DFT (r2SCAN) run on monoclinic CdHgZnTe₃ [Cc] (remark: doubtful: it includes the strain energy of another functional's geometry) finished: formation energy from the elements = -0.43 eV/atom
DFT (PBEsol) run on orthorhombic Y₃InN₄ [Cmmm] finished: bulk modulus B = 169 GPa
PET-OMat-S (machine-learned potential) run on orthorhombic Ag₅NiSn₂ [Pmm2] finished: cell volume per atom = 18.3 A^3/atom
DFT (PBE) run on A-type scandium sesquioxide finished: εs = 30.7 [measured: Sc2O3 (bixbyite, Ia-3): static permittivity = 14]
DFT (PBE) run on SrCaCr2O4 [I4/mmm] (remark: not the ground state; doubtful) finished: maximum site-projected spin moment = 2.265 μ_B
DFT-LDA run on AlBP2 [P-6m2] (remark: doubtful: the gap is so narrow that the bands may be crossed or inverted) finished: computed lowest direct band-gap energy E_dir = 0.091 eV
DFT (PBEsol) run on TaGa3 [I4/mmm], -1% biaxial strain in the (001) plane finished: lattice strain Δd/d0 of the (001) planes = 0.496 %
DFT (PBEsol) run on tetragonal Co₉PtNi₂ [P4/mmm] finished: magnetization M = 1.38 μB/atom
optB88-vdW run on tetragonal NaSb [P4/mmm] finished: density of electronic states g(E) within roughly 0.2 eV on either side of the Fermi level = 0.351 states/eV per atom, Fermi velocity averaged over the Fermi surface = 11.10 10⁵ m/s
PBEsol+D3(BJ) run on NaBiTe2 [I41/amd], +6.75% shear strain between [110] and [001] (remark: doubtful: the cells may differ in a second way, such as a distortion that only some of them made, so their differences needn't come from the stated change) finished: computed band gap = 0.59 eV
DFT (PBEsol) run on cubic Li₃Zn [Fm-3m], in the Li₃Au lattice (remark: doubtful) finished: mean nearest-neighbour distance = 2.689 Å, ⟨d⟩ from the Zn site to its 8 NNs = 2.689 Å
GFN1-xTB (tight binding) run on ordered W₀.₅Mo₀.₅SSe, two-dimensional structure, in-plane strain: +0.75%, biaxial finished: conduction-band effective mass = 0.50 m0
PW91 run on LaPt4In [F-43m], -1% biaxial strain in the (001) plane finished: density of electronic states g(E) within roughly 0.2 eV on either side of the Fermi level = 0.455 states/eV per atom
DFT (PBEsol) run on rhombohedral ordered InAs₀.₅Sb₀.₅ [R3m], uniaxial strain ∥ [1-100]: +2%, transverse dimensions constant finished: mean nearest-neighbour distance = 2.712 Å, shortest bond length from In to its first coordination sphere = 2.643 Å, maximum first-shell bond length around indium = 2.842 Å
DFT (PBE) run on orthorhombic ordered Ga₀.₇₅Al₀.₂₅P [Amm2] finished: computed band gap = 1.55 eV
PBE0 run on rhombohedral lead(II) titanate (PbTiO₃) [R3m] (remark: doubtful: the step to a band edge, which was taken from another method's bands, may not hold here) finished: computed band gap = 4.09 eV
PET-OMat-S (machine-learned potential) run on Cd3ZnPbSeTe4 [C222] (remark: without LO-TO splitting) finished: highest Γ-point phonon frequency = 161 1/cm
DFT (PBE) run on rhombohedral GeSi₆C₇ [R3m] finished: conduction-band effective mass = 0.42 m0
DFT (PBEsol) run on monoclinic ScCu₂InO₄ [C2/m], +2% axial strain in the [001] direction (remark: without LO-TO splitting) finished: highest Γ-point phonon frequency = 674 1/cm
DFT (PBE) run on orthorhombic FeCo₂Pd [Pmm2] (remark: doubtful: it includes the strain energy of another functional's geometry) finished: formation energy from the elements = 0.09 eV/atom
DFT (r2SCAN) run on tetragonal ordered Cd₀.₅Zn₀.₅Se [P-4m2] finished: conduction-band effective mass = 0.11 m0
HSE06@PBE run on LiAgF2 [I-42d] finished: computed band gap = 3.17 eV
DFT (PBEsol) run on Pb2FeTaO6 [Pmm2], at 1.5 GPa finished: density of electronic states g(E) within roughly 0.2 eV on either side of the Fermi level = 0.209 states/eV per atom, spin polarisation of the electronic states near the Fermi level = -60.37 %, maximum site-projected spin moment = 3.905 μ_B [measured: Pb2FeTaO6 (alloy, R3m) at ambient pressure: ordered moment = 3.08 μB (for Fe, 10 K, neutron powder diffraction)]
PET-OMat-S (machine-learned potential) run on orthorhombic Ag₅AuSn₂ [Amm2] finished: bulk modulus B = 79 GPa
DFT (r2SCAN) run on cubic PtIn₂ [Fm-3m], in the PtSn₂ lattice finished: density of electronic states g(E) within roughly 0.2 eV on either side of the Fermi level = 0.377 states/eV per atom, Fermi velocity averaged over the Fermi surface = 11.56 10⁵ m/s
DFT (PBE) run on Ag [Fm-3m] finished: Fermi velocity averaged over the Fermi surface = 13.93 10⁵ m/s, GH = 27.43 GPa, Hill Young's modulus EH = 74.76 GPa, elastic tensor component C11 = 110.6 GPa, elastic tensor component C12 = 81.01 GPa, elastic tensor component C44 = 41.42 GPa [measured: shear modulus = 28 GPa (single crystal), Young's modulus = 80 GPa (fcc), C11 = 120 GPa (fcc, single crystal, 298 K), C12 = 93.4 GPa (single crystal, 293 K), C44 = 46.1 GPa (single crystal)]
PET-MAD-S 1.6 (machine-learned potential) run on cubic hafnium(IV) silicate (HfSiO₄) [F-43m], -1.5% biaxial strain parallel to (001) finished: cell volume per atom = 22.7 A^3/atom [measured: unstrained HfSiO4 (I41/amd): volume = 10.73 Å³/atom (diffraction)]
DFT (PBE) run on orthorhombic ordered Mg₀.₅Zn₀.₅S₀.₅Se₀.₅ [Pmm2], -1% axial strain in the [001] direction finished: conduction-band effective mass = 0.18 m0
DFT (PBE) run on trigonal tin(IV) oxide (SnO₂) [P3₂21] finished: cell volume per atom = 18.5 A^3/atom [measured: SnO2 (P42/mnm): volume = 11.91 Å³/atom (diffraction)]
PET-OMat-S (machine-learned potential) run on orthorhombic MnFePt₂Ni₄ [Pmmm] finished: cell volume per atom = 12.5 A^3/atom
PET-MAD-S 1.6 (machine-learned potential) run on rhombohedral Rb₂CdSe₂O₆ [R-3m] finished: cell volume per atom = 17.1 A^3/atom [measured: volume = 17.07 Å³/atom (298 K, diffraction)]
PBEsol+D3(BJ) run on CsCl-type LaMg finished: formation energy from the elements = -0.07 eV/atom [measured: formation enthalpy = -24.3 kJ/mol (β-brass type, 292 K)]